Computed values

compound; space group; system; functional; remark; result; experiment
monoclinic TiB3N4; No. 6; -; HSE; -; "density of states within about 0.2 eV of the Fermi level 0.142 states/eV per atom; shear modulus (Hill average) 171.4 GPa; Young's modulus (Hill average) 422.9 GPa; Poisson's ratio (Hill average) 0.234; longitudinal speed of sound in a polycrystal 11.57 km/s; transverse speed of sound in a polycrystal 6.819 km/s"; -
monoclinic TaNb3PN3; No. 8; -; r²SCAN; -; "density of states within about 0.4 eV of the Fermi level 0.110 states/eV per atom; highest zone-centre vibration of the computed cell 544.2 cm⁻¹; energy of mixing from TaNb3P4 and TaNb3N4 in the Cm structure 191.9 meV/atom"; -
B2 nickel monoaluminide; -; -; PET-OMAD-S (machine-learned potential); -; "shear modulus (Hill average) 61.54 GPa; Young's modulus (Hill average) 163.1 GPa; elastic constant C11 187.7 GPa; elastic constant C12 139.6 GPa; elastic constant C44 113.2 GPa; highest zone-centre vibration of the computed cell 349.7 cm⁻¹"; shear modulus = 70 GPa (single crystal, aggregate average of measured single-crystal constants), Young's modulus = 206 GPa (B2), C11 = 204.6 GPa (single crystal), C12 = 135.4 GPa (single crystal), C44 = 112 GPa (B2, single crystal, 298 K)
tetragonal Co2PtPd; No. 123; -; HSE; doubtful: the cell isn't fully relaxed; lowest optical phonon at the zone centre (negative if imaginary) 110.1 cm⁻¹; -
TlGaSSe; P63mc; +3.6% biaxial strain in the (0001) plane, other dimensions held; rVV10; -; lowest optical phonon at the zone centre (negative if imaginary) 13.28 cm⁻¹; -
tetragonal LiYTe2; No. 141; -; WC; doubtful: it includes the strain energy of another functional's geometry; formation energy -1.29 eV/atom; -
tetragonal ZrCuAl2; No. 123; -; HISS; -; "elastic constant C13 72.74 GPa; elastic constant C33 201.0 GPa; elastic constant C44 100.5 GPa; Poisson's ratio (Hill average) 0.219; longitudinal speed of sound in a polycrystal 6.510 km/s; transverse speed of sound in a polycrystal 3.906 km/s"; -
Sr3VPO8; R3m; at 5 GPa; GGA-PBEsol; without LO-TO splitting; highest zone-center phonon frequency 1027 cm-1; -
orthorhombic Nb3Al5; No. 42; -; HSE; -; volume 16.7 Å³/atom; -
orthorhombic ZnBiI; No. 63; -; r2SCAN+D3(BJ); -; volume 35.8 Å³/atom; -
rhombohedral Zr2PdAl3; No. 166; uniaxial strain ∥ [1-100]: +1.5%; r²SCAN; without LO-TO splitting; highest zone-center phonon frequency 442 cm-1; -
tetragonal MgCd4O5; No. 82; uniaxial strain ∥ [001]: -2.25%; DFT-LDA; -; calculated band gap 0.17 eV; -
cubic cesium cadmium chloride; No. 221; biaxial ε∥ = +3%, (001) plane; r²SCAN; -; "density 3.855 g/cm³; mean distance to the nearest neighbour 2.864 Å; shortest distance from Cl to its first shell of neighbours 2.581 Å; longest distance from Cl to its first shell of neighbours 2.709 Å; strain normal to the (001) plane -1.861 %"; unstrained CsCdCl3 (P63/mmc): density = 3.96 g/cm³ (single crystal, measured density)
monoclinic MgAg2Al2; No. 12; +3.6% (001) biaxial strain, out-of-plane dimension fixed; r²SCAN; without LO-TO splitting; highest zone-center phonon frequency 284 cm-1; -
trigonal Ga2AlPSb2; No. 156; uniaxial strain ∥ [1-100]: +1.5%; PET-OMat-S (machine-learned potential); -; "energy relative to the unstrained cell 1.494 meV/atom; uniaxial stress, positive in tension 1.165 GPa"; -
cubic BeZn3Te4; No. 215; +1.5% (111) biaxial strain, out-of-plane dimension fixed; r²SCAN; -; "mean distance to the nearest neighbour 2.564 Å; shortest distance from Zn to its first shell of neighbours 2.653 Å; longest distance from Zn to its first shell of neighbours 2.668 Å"; -